Computed values

Within r2SCAN+DMFT at 600 K with a fixed double counting, paramagnetic, Y₃Ni (space group Pnma, no. 62) is found to have a gap in the paramagnetic DMFT spectral function of 0.0 eV, a DMFT quasiparticle mass enhancement m*/mb of 1.02, a DMFT Sommerfeld coefficient per mole of formula units of 8.6 mJ/(mol K²), a largest instantaneous local magnetic moment along one axis from DMFT of 0.99 Bohr magnetons and a largest long-lived local moment of the paramagnet along a single axis from dynamical mean-field theory of 0.00 Bohr magnetons. As measured, it has a band gap of 0 eV (metallic, no gap).
CrHfF6 (space group I4/mmm) was studied in r2SCAN+U, where its calculated Eg^dir equals 1.87 eV.
orthorhombic CuTe was studied in r2SCAN+rVV10, where its average volume per atom equals 22.7 A^3/atom. As measured, CuTe (Pmmn) has a volume of 21.37 Å³/atom (diffraction).
α-cristobalite GeO2 (space group P41212) was studied in r²SCAN, where its density ρ equals 3.94 g/cm^3, its energy above the lowest-energy combination of other phases equals 72 meV per atom and its cohesion energy equals 4.93 eV per atom. Experiment gives GeO2 (phase not stated) a density of 4.228 g/cm³ (298 K). Experiment gives GeO2 (rutile, P42/mnm) a cohesive energy of 340.9 kcal/mol.
layered hexagonal MgMoN₂ was studied in r²SCAN, where its energy released on O₂ uptake equals 5.98 eV per molecule and its O₂ mass uptake (step 1) equals 10.8 %.
Within r2SCAN+rVV10, Zr₅As₂Te₄ (space group C2/m, no. 12) is found to have a B0 of 77 GPa.
Within r²SCAN, Sr₂TcO₄ (space group I4/mmm, no. 139) is found to have a B0 of 142 GPa.
TiFeCoGe (space group F-43m) was studied in r²SCAN, where its density ρ equals 7.98 g/cm^3, its energy above the lowest-energy combination of other phases equals 82 meV per atom, its cohesion energy equals 4.87 eV per atom and its total density of states (TDOS) at EF equals 0.27 per eV per atom.
The (110) face of Ta₄NiGa (space group P4/nbm, no. 125) (no spin) was studied in r²SCAN, where its surface energy σ equals 2.86 J m-2.
Within r²SCAN, the (110) surface of rutile SnO2 (space group P42/mnm) is found to have a VBM depth below vacuum of 7.68 eV. Experimentally, SnO2 (P42/mnm) has an ionisation energy of 8.6 eV.
Within r2SCAN+rVV10, wurtzite-derived Mg₂PN₃ is found to have a magnetization M of 0.00 μB/atom.
ordered Sr₀.₇₅Ca₀.₂₅ClF (space group P4mm, no. 99) was studied in HSE, where its calculated Eg^dir equals 7.15 eV.
Within r2SCAN+rVV10, the (100) face of SbAsS₃ (space group Pnma, no. 62) is found to have a VBM depth below vacuum of 5.65 eV.
Within r2SCAN+U, VMo₂O₆ (space group P4₂/mnm, no. 136) is found to have a formation enthalpy of -2.18 eV per atom.
The (101̄2) face of HfZr₂C₃ (space group P3̄m1, no. 164) was studied in r²SCAN, where its surface energy σ equals 1.77 J m-2.
Pt₅Te₄ (space group P2₁/c, no. 14) was studied in r2SCAN+rVV10, where its G equals 41 GPa and its Young's modulus equals 112 GPa.
Fe₁₄GaGe (space group Cmmm, no. 65) was studied in r²SCAN, where its magnetization M equals 2.27 μB/atom.
Within AFQMC on cohesion (against r2SCAN), CaMg₂(PO₄)₂ (space group P3̄, no. 147) is found to have an AFQMC correction to E_coh of -0.06 eV per atom.
Sc6SiS5 (space group C2/m) was studied in r²SCAN, where its density ρ equals 3.48 g/cm^3, its energy above the lowest-energy combination of other phases equals 3 meV per atom, its cohesion energy equals 5.55 eV per atom and its total density of states (TDOS) at EF equals 0.42 per eV per atom.
Within r2SCAN+U, Bi₂NiO₆ (space group P4₂/mnm, no. 136) is found to have a stabilization energy of the best altermagnetic state over the best non-altermagnetic state of -14.5 meV per magnetic atom.
γ''-FeN (double counting: following, bands: pbesol, kelvin: 600) was studied in PBEsol+DMFT at 600 K, paramagnetic, where its gap in the paramagnetic DMFT spectral function equals 0.0 eV, its DMFT quasiparticle mass enhancement m*/mb equals 1.38, its DMFT Sommerfeld coefficient per mole of formula units equals 4.5 mJ/(mol K²), its largest long-lived local moment of the paramagnet along a single axis from dynamical mean-field theory equals 0.27 Bohr magnetons and its largest instantaneous local magnetic moment along one axis from DMFT equals 1.793 Bohr magnetons.
Within r²SCAN, Dy₃Ni₆Al₂ (space group Im3̄m, no. 229) is found to have a formation enthalpy of -0.56 eV per atom.
The (011) surface of TiTaSi (space group Fddd) was studied in r²SCAN, where its surface energy σ equals 2.36 J m-2.
SrAg₄Sb₂ (space group R3̄m, no. 166) was studied in the RPA on the volume (on r2SCAN's orbitals), where its V_RPA equals 22.84 A^3/atom. When SrAg4Sb2 (R-3m) is measured, the volume is 23.19 Å³/atom (295 K, diffraction).